compound, space group, case, method, result, experiment
O3 Se1 Sn1 Sr2, Ama2, -, GW (G0W0 from r²SCAN), theoretical smallest direct gap 4.070 eV, -
YBiO3, R-3, at 2 GPa, DFT (PBEsol), theoretical smallest direct gap 2.466 eV, "YBiO3 (defective fluorite-type cubic, Fm-3m): smallest direct gap 3.6 eV (film, spectroscopic ellipsometry and optical transmission)"
Ag3 F7 Ti1, R3m, -, HSE06 hybrid DFT, theoretical smallest direct gap 3.472 eV, -
Cd2 Cs2 Sn1 Te4, C2/m, uniaxial strain ∥ [100]: -1%, DFT-LDA, theoretical smallest direct gap 1.258 eV, -
Cd1 O6 Ta2, Imm2, -, HSE06 hybrid DFT, theoretical smallest direct gap 4.233 eV; hole mass (harmonic mean over directions) 1.803 m_e, -
Al3 As4 In1, P4̄3m, -, DD-RSH-CAM, theoretical smallest direct gap 2.143 eV, -
As1 Ca1 Rb1, P4/nmm, -, DD-RSH-CAM, theoretical smallest direct gap 2.480 eV, -
Ag1 F1 Pb1 Se1, P4/nmm, under biaxial strain of -1.5% in the (001) plane, HSE06 hybrid DFT, theoretical smallest direct gap 2.408 eV, -
Al1 Ga4 In2 Sb7, Imm2, -, HISS, theoretical smallest direct gap 1.019 eV, -
Ba1 O3, Aea2, -, PBE0+SOC, theoretical smallest direct gap 5.222 eV; shear modulus (Hill average) 15.87 GPa; Young's modulus (Hill average) 43.00 GPa; Poisson's ratio (Hill average) 0.355; longitudinal speed of sound in a polycrystal 3.944 km/s; transverse speed of sound in a polycrystal 1.871 km/s, -
Mg2CdZnTe4, P-4m2, +1% biaxial strain in the (110) plane, DFT (PBEsol), theoretical smallest direct gap 1.385 eV, -
Al1 H1 O3 Sr2, I4mm, P = 12 GPa, r²SCAN+rVV10, theoretical smallest direct gap 5.070 eV, -
Cd1 Mg1 Se2, P4̄m2, under biaxial strain of -1.2% in the (001) plane, DFT (PBEsol), theoretical smallest direct gap 1.393 eV, -
Be1 Hg4 S1 Se4, R3m, -, HSE06 hybrid DFT, theoretical smallest direct gap 0.327 eV; hole mass (harmonic mean over directions) 0.094 m_e, -
CdGeAsSb, Cc, -, HSE06 hybrid DFT, theoretical smallest direct gap 0.303 eV, -
Bi1 H1 Mg1 Ra1, P3m1, -, DD-r²SCANH, theoretical smallest direct gap 2.519 eV, -
In4Sn2TeS, I-4, -, HSE06 hybrid DFT, theoretical smallest direct gap 0.175 eV, -
Hg3GeO4, P1, -, HSE06+D3(BJ), theoretical smallest direct gap 3.523 eV; shear modulus (Hill average) 16.69 GPa; Young's modulus (Hill average) 43.97 GPa; Poisson's ratio (Hill average) 0.318; longitudinal speed of sound in a polycrystal 2.683 km/s; transverse speed of sound in a polycrystal 1.387 km/s, -
Al6 As4 P1 Sb1, Pmm2, fixed Ga₆PAs₄Sb cell, MN12-SX, theoretical smallest direct gap 1.713 eV, -
chalcostibite CuSbS₂, -, under biaxial strain of -2.4% in the (001) plane, HSE06 hybrid DFT, "theoretical smallest direct gap 1.886 eV; energy relative to the unstrained cell 7.806 meV/atom; mean in-plane stress, positive in tension -2.559 GPa", "unstrained CuSbS2 (Pnma): smallest direct gap 1.6 eV (300 K, optical absorption)"
InGaSe2, P3m1, +1.5% shear strain between [11-20] and [0001], RS-DDH, theoretical smallest direct gap 1.412 eV, -
GaAlB2As4, Cm, -, HSE06 hybrid DFT, theoretical smallest direct gap 1.535 eV, -
Mg2 S3 Sr1, P3̄m1, -, DFT (PBEsol), theoretical smallest direct gap 2.907 eV, -
monoclinic CoAs₂, -, uniaxial strain ∥ [010]: +0.5%, LC-ωPBE, theoretical smallest direct gap 3.874 eV, "unstrained CoAs2 (P21/c): band gap 0.35 eV (thermal gap, approximate)"
Na2CdSnBr6, R3, -, evGW0@r²SCAN, theoretical smallest direct gap 4.316 eV, -
H1 S2 Sb1, C2/m, under biaxial strain of +1.6% in the (010) plane, HSE06+D3(BJ), "theoretical smallest direct gap 2.183 eV; energy relative to the unstrained cell 1.590 meV/atom; mean in-plane stress, positive in tension 0.747 GPa", -
Li2CdSiSe4, I-4, -, rev-vdW-DF2, theoretical smallest direct gap 2.281 eV, -
S3 Te1 Zn4, R3m, "-4.5% strain along [0001], no Poisson relaxation", DFT (PBEsol), theoretical smallest direct gap 0.442 eV, -
ZrSi3C4, P-4m2, -, r2SCAN meta-GGA, theoretical smallest direct gap 1.144 eV, -
S2 Sb1, C2, -, HSE06+D3(BJ), theoretical smallest direct gap 1.785 eV, -
Fr1 S2 Sc1, P6₃/mmc, fixed FrScSe₂ cell, HSE06 hybrid DFT, theoretical smallest direct gap 2.744 eV, -
F2 O3 Te2, P1̄, under biaxial strain of +2% in the (001) plane, r²SCAN+D4, theoretical smallest direct gap 4.030 eV, -